First-principles data

ScPb2NbO6 in P4/mmm by MACE-MPA-0+D3(BJ) (machine-learned potential) -> volume 13.7 Å³/atom
TiTa in Pmmn by DFT (r2SCAN) -> electronic density of states near the Fermi level (within about 0.2 eV) 0.946 states/eV per atom
InCo2Sb in P-6m2 by DFT (PBE) -> c-axis Drude plasma frequency 3.894 eV, bulk resistivity × MFP, directional mean 9.744 10⁻¹⁶ Ω m², product of resistivity and electron mean free path in the ab plane 8.451 10⁻¹⁶ Ω m², ρ0λ along c 14.04 10⁻¹⁶ Ω m²
SnSi5C6 in C2 by DFT (LDA) -> electron band mass 0.29 mₑ
In6GaN7 in R3m by DFT (PBEsol) -> volume 14.9 Å³/atom
SrAl2TiO6 in R32, at 7.5 GPa by rSCAN -> calculated direct band gap 2.209 eV
rock-salt BaSe in Fm-3m, -0.75% biaxial strain in the (001) plane by DFT (PBEsol) -> softest optical mode frequency at q = 0 (negative if unstable) 104.1 cm^-1, mean clamped-ion dielectric constant 5.625 [experimental value: unstrained BaSe (rock-salt, Fm-3m): electronic permittivity = 4.97]
Sn2S3Se, sheet, +1% in-plane biaxial strain by HSE06@PBE (remark: doubtful) -> CBM depth below vacuum 4.94 eV
NiAs-type AlAs in P63/mmc by DFT (r2SCAN) (remark: without LO-TO splitting) -> ω_max(Γ) 406 cm^-1 [experimental value: AlAs (zinc blende, F-43m): highest zone-centre phonon = 363 cm⁻¹ (Raman)]
manganese dioxide in I4/m, FM ordering by PBE+U -> magnetic moment per atom 1.00 Bohr magnetons per atom
Hf2Zr2Si3Ge in Pm, +1.2% biaxial strain in the (001) plane by DFT (PBEsol) -> length of lattice vector a 5.337 Å, cell length b 3.791 Å, cell length c 7.385 Å, crystal density 8.296 g/cm^3, average nearest-neighbor distance 2.599 Å, smallest first-neighbour distance of zirconium 2.695 Å
CoNi3Si4 in Pm, at 8 GPa by WC -> electronic density of states near the Fermi level (within about 0.2 eV) 0.285 states/eV per atom